[LDA (VWN)] GaSe [Amm2]: calculated electronic band gap = 0.73 eV [experiment: GaSe (layered): band gap = 2.05 eV (300 K, direct)]
[GW (G0W0@HSE06)] tetragonal CaZrV2O8 [I-4m2]: calculated electronic band gap = 4.62 eV
[HISS] AgCd2GaSe4 [I-42m], (100) surface, 12.0 Å film: calculated electronic band gap = 2.07 eV [experiment: bulk AgCd2GaSe4 (phase not stated): band gap = 1.7 eV (293 K, approximate value)]
[mBEEF] CaTi2N3 [Immm], (010) surface, 4.1 Å film: calculated electronic band gap = 0.00 eV
[DFT-r2SCAN] ceria (CeO2) [Fm-3m], (111) surface, 9.3 Å film: calculated electronic band gap = 2.15 eV [experiment: bulk CeO2 (fluorite, Fm-3m): band gap = 3.2 eV (single crystal, UV-visible absorption)]
[TASK] monoclinic ordered Sc0.25In0.25Ga0.5N (010) [C2/m], t_film = 7.8 Å (remark: doubtful: so small a gap may close between the k-points): calculated electronic band gap = 0.05 eV
[DFT-HSE06] orthorhombic Ga2AlP2Sb [Fmmm]: calculated electronic band gap = 0.00 eV
[DFT-HSE06] orthorhombic MgLaNO (100) [Pca2_1], t_film = 5.7 Å: calculated electronic band gap = 2.42 eV
[PBEsol+DMFT] CaCoRuP2 [F222]: calculated electronic band gap = 0.00 eV
[DFT-HSE06] AgF [P63/mmc], (10-10) surface, 5.3 Å film (remark: doubtful: the cell's symmetry or starting geometry may have kept it from a lower structure): calculated electronic band gap = 1.37 eV [experiment: bulk AgF (phase not stated): band gap = 2.8 eV (single crystal, indirect)]
[rVV10] cubic NaSrAs [F-43m]: calculated electronic band gap = 1.15 eV
[DFT-PBEsol] orthorhombic MnAuGa2 [Pmma]: calculated electronic band gap = 0.00 eV